Calculated properties

formula & space group & system & theory & volume [Å³/atom] & measured \\
\hline
HgCd$_{4}$Te$_{5}$ & Imm2 & +0.5% [100] uniaxial strain & DFT-r2SCAN & 35.4 & - \\
BiSnSrKO6 & F-43m, cubic & - & MACE-MPA-0 (machine-learned potential) & 14.7 & - \\
α-Ge$_{3}$N$_{4}$ & - & at a pressure of 16 GPa & r2SCAN+D3(BJ) & 11.4 & - \\
cubic SrTiO3 & Pm-3m & - & DFT-PBEsol & 11.7 & volume 11.91 Å³/atom (diffraction) \\
TiZrO$_{4}$ & Cmmm & -1.6% equibiaxial strain in (100) & PET-OMAD-S (machine-learned potential) & 11.2 & - \\
Li4PCl & R-3m & - & DFT-PBEsol & 17.7 & - \\
ZnCdTe$_{2}$ & P3m1 & - & PET-OMAD-S (machine-learned potential) & 31.1 & - \\
4H-ZnS & P63mc & started as P63mc (form 2) & DFT-PBE & 20.1 & volume 19.81 Å³/atom (4-layer polytype, diffraction) \\
BaSeO4 & F-43m & - & DFT-PBEsol & 18.2 & BaSeO4 (Pnma): volume 15.63 Å³/atom (293 K, diffraction) \\
SiGeO$_{4}$ & P6$_{3}$mc & - & SevenNet-0 (machine-learned potential) & 19.1 & - \\
Zn$_{2}$Mg$_{5}$O$_{7}$ & I4/mmm & +1.2% [001] uniaxial strain & DFT-PBE & 9.8 & - \\
PbSiBi2 & R3m & - & rVV10 & 35.1 & - \\